r²SCAN predicts that Ni5Ta [Cmmm] (-1.5% equibiaxial strain in (001)) has a theoretical energy band gap of 0.00 eV.

revPBE0 predicts that Hf2Pb3O7 [I4/mmm] has a theoretical energy band gap of 3.79 eV.

PBEsol predicts that Sn3HfS8 [R-3m] (same cell size and shape as TiSn3S8) has a theoretical energy band gap of 0.51 eV.

optB88-vdW gives Nb2Ti2CN3 [Amm2] a theoretical energy band gap of 0.00 eV.

HISS+SOC gives AuTlI2Br2 [C2/c] a theoretical energy band gap of 1.23 eV.

r²SCAN gives Ga4CN2O [I-42m] (on the lattice of Al4CN2O) a theoretical energy band gap of 2.48 eV.

HSE06 predicts that B5P2AsSb2 [C2] has a theoretical energy band gap of 1.68 eV.

PBEsol predicts that AlAuF6 [R-3] (remark: doubtful: a missing or small moment may come from starting with too little spin, or none) has a theoretical energy band gap of 0.00 eV.

PBEsol predicts that Y4P3Se [I4/mmm] has a theoretical energy band gap of 0.00 eV.

HSE06 gives delta′-NbN [P63/mmc] (+1% biaxial strain in the (11-20) plane, other dimensions held) a theoretical energy band gap of 0.00 eV. In experiments on unstrained NbN (Fm-3m), the band gap is 0 eV (a metal, no gap).

PBEsol gives beryllium telluride [P42/mnm] a theoretical energy band gap of 1.83 eV. In experiments on BeTe (F-43m), the band gap is 2.8 eV (indirect).

HISS predicts that CrRb2Br4 [I4/mmm] (remark: doubtful) has a theoretical energy band gap of 1.96 eV.

LDA gives WTaPd4 [P4/mmm] a theoretical energy band gap of 0.00 eV.

HSE06 gives Bi3Al2In [Imm2] a theoretical energy band gap of 0.00 eV.

HSE06 predicts that NaRa2O6Br [Fm-3m] (-1% biaxial strain in the (001) plane) has a theoretical energy band gap of 2.85 eV.

evGW0@PBEsol predicts that KCs3RbF5 [Cm] has a theoretical energy band gap of 9.11 eV.

PBEsol+DMFT gives Ga4V2Mg [I4/mmm] a theoretical energy band gap of 0.00 eV.

B3LYP predicts that Al3CuP2Se2 [P-4m2] has a theoretical energy band gap of 2.54 eV.

PBEsol+SOC predicts that AlGa2AgGd [I-4m2] has a theoretical energy band gap of 0.00 eV.

HISS+SOC predicts that Al5P2AsSb2 [R3m] (-1% equibiaxial strain in (0001)) has a theoretical energy band gap of 0.80 eV.

DD-r2SCANH predicts that SrK2GeCl6 [R3] has a theoretical energy band gap of 6.48 eV.

HSE06 predicts that ZnGeSb [P-3m1] has a theoretical energy band gap of 0.00 eV.

RS-DDH gives HfSi4C5 [P3m1] a theoretical energy band gap of 1.78 eV.

HISS predicts that TiAgYS4 [Imma] (same cell size and shape as YAgHfS4) has a theoretical energy band gap of 1.43 eV.